* cubic TlKRb2F6 in Fm-3m, no. 225: r2SCAN meta-GGA volume 20 Å^3/atom
* rhombohedral FeO2H in R3m, no. 160: r2SCAN meta-GGA volume 9 Å^3/atom; vs lab value: FeO2H (Cmc21): volume = 9.32 Å³/atom (diffraction)
* monoclinic TlKTe3 in C2/c, no. 15: HSE06 hybrid DFT calculated min. direct gap 1.31 eV
* lanarkite-type MoPb2O5: HSE06 hybrid DFT calculated min. direct gap 3.97 eV
* orthorhombic CuRbTe in Cmcm, no. 63: r2SCAN+rVV10 density 4.17 g cm⁻³, cohesive energy 3.12 eV/atom
* fluorite-type MgF2: HSE06 hybrid DFT E_form -3.5 eV/atom; vs lab value: MgF2 (P42/mnm): formation enthalpy = -3.8839 eV/atom (298 K)
* tetragonal MoGeSi in P4/nmm, no. 129: PBEsol, harmonic lowest zone-centre optic phonon wavenumber calculated with PBEsol (negative when imaginary) 142 cm-1, ω_max(Γ) (PBEsol, no NAC) 492 cm-1, min ω_ph(q) over cell-doubling q (PBEsol, < 0 if imaginary) 88 cm-1, PBEsol minimum phonon frequency ω_min (negative if imaginary, otherwise set to 0) 0 cm-1, maximum phonon frequency (PBEsol) 547 cm-1, mean vibrational frequency calculated with the PBEsol functional 258 cm-1
* cubic SnSr2Se4 in Fd-3m, no. 227: HSE06 hybrid DFT calculated min. direct gap 0.67 eV
* tetragonal HgPt5As in P4/mmm, no. 123: r2SCAN+rVV10 net magnetic moment μ 0.0 Bohr magnetons per atom
* cubic AgYS2 in Fd-3m, no. 227: r2SCAN meta-GGA static ε_r 34
* trigonal Ni2LiGe2 in P-3m1, no. 164: r2SCAN meta-GGA net magnetic moment μ 0.0 Bohr magnetons per atom
* trigonal Rb2GeF6: r2SCAN meta-GGA density 4.23 g cm⁻³, cohesive energy 4.19 eV/atom